When beta-hafnium nitride iodide is calculated with r²SCAN+D4, the minimum splitting between the top two valence bands near the VBM is 0.00 eV, the smallest principal effective mass of holes is 0.51 m₀, the largest principal effective mass of holes is 4.16 m₀, the energy separation to the next band at the valence band maximum is 0.00 eV and the avg. intralayer electron eff. mass is 0.64 m₀. Experiment gives CuI (γ, F-43m) a hole mass of 1.4 m_e. When CuI (P-3m1) is calculated with r²SCAN+D4, the minimum splitting between the top two valence bands near the VBM is 0.00 eV, the smallest principal effective mass of holes is 2.00 m₀, the largest principal effective mass of holes is 3.34 m₀, the energy separation to the next band at the valence band maximum is 0.00 eV and the mean valence-band hole mass parallel to the layers is 2.00 m₀. When CuSe2Cl (P2_1/c, monoclinic) is calculated with r²SCAN+D4, the minimum splitting between the top two valence bands near the VBM is 0.00 eV, the smallest principal effective mass of holes is 1.00 m₀, the largest principal effective mass of holes is 16.66 m₀, the energy separation to the next band at the valence band maximum is 0.06 eV, the in-plane hole effective mass anisotropy (max/min) is 1.3 and the hole effective mass along the lightest in-plane direction is 1.01 m₀. We ran r²SCAN+D4 on BiIBrCl (Pnma, orthorhombic) and found that its minimum splitting between the top two valence bands near the VBM is 0.00 eV, its smallest principal effective mass of holes is 1.15 m₀, its largest principal effective mass of holes is 2.88 m₀, its energy separation to the next band at the valence band maximum is 0.00 eV and its limited conduction-band density-of-states mass is 1.70 m₀. Experimentally, MoS2 (P63/mmc) has a hole mass of 0.8 m_e (2H, in the basal plane, 20 K, ARPES). We ran r²SCAN+D4 on 2H-MoS2 (P63/mmc) and found that its minimum splitting between the top two valence bands near the VBM is 0.52 eV, its smallest principal effective mass of holes is 0.72 m₀, its largest principal effective mass of holes is 0.88 m₀, its energy separation to the next band at the valence band maximum is 1.09 eV and its larger of the average electron and hole effective masses is 0.76 m₀.